Task: estimate the LDA result for chalcopyrite As2MgSn.
Answer: volumetric mass density 4.55 g cm⁻³ and E_compound − E_competing phases 34 meV atom⁻¹

Q: What does r2SCAN give for O6Sc3Y [No. 206]?
A: The volumetric mass density is 4.21 g cm⁻³, the E_compound − E_competing phases is 33 meV atom⁻¹ and the atomisation energy per atom is 7.15 eV/atom.

Q: What does r2SCAN give for Bi4La5Te [No. 71]?
A: The shear modulus of elasticity is 30 GPa and the Young's modulus E is 76 GPa.

Task: estimate the r2SCAN result for smithsonite (ZnCO3) [R-3c].
Answer: volume 9.3 Å3/atom
When ZnCO3 (R-3c) is measured, the volume is 9.39 Å³/atom (diffraction).